At the r2SCAN meta-GGA level, Li6Ir2Sn (space group P6/mmm) shows a volume of 14 Å³ per atom.
According to r2SCAN meta-GGA, TlCa2LuO5 (space group Cmc21) (ISPIN = 1) has a volume of 14 Å³ per atom.
According to HSE06 hybrid DFT, Li2BeP4O12 (space group P-4) has a volume of 12 Å³ per atom.
At the DFT (PBE) level, SrGa4As4 (space group P-3m1) shows a volume of 25 Å³ per atom.
At the r2SCAN meta-GGA level, Rb2PtH6 (space group Fm-3m) shows a volume of 17 Å³ per atom.
According to r2SCAN meta-GGA, LaGaAl (space group I41md) has a volume of 25 Å³ per atom.
At the r2SCAN+rVV10 level, TlCu2Te2 (space group I4/mmm) shows a volume of 24 Å³ per atom.
According to r2SCAN meta-GGA, Na2SnB3 (space group R-3m) has a volume of 17 Å³ per atom.
According to r2SCAN meta-GGA, SrGe2 (space group P63/mmc) has a volume of 26 Å³ per atom. As measured, SrGe2 (P-3m1) has a volume of 25.11 Å³/atom (diffraction).
According to r2SCAN+D4, GaPH3Cl3 (space group P63mc) has a volume of 21 Å³ per atom.
According to r2SCAN meta-GGA, CsAg2H3 (space group P-62m) has a volume of 21 Å³ per atom.
According to r2SCAN meta-GGA, LaRuCdH6 (space group F-43m) has a volume of 10 Å³ per atom.
At the r2SCAN meta-GGA level, NaAuF6 (space group R-3) shows a volume of 14 Å³ per atom.
According to DFT (PBE), ScTaFe4 (space group P-3m1) has a volume of 14 Å³ per atom.
According to HSEsol, RbCdAs (space group Cmcm) has a volume of 31 Å³ per atom.
According to r2SCAN+rVV10, SeI2O6 (space group C2/c) has a volume of 17 Å³ per atom.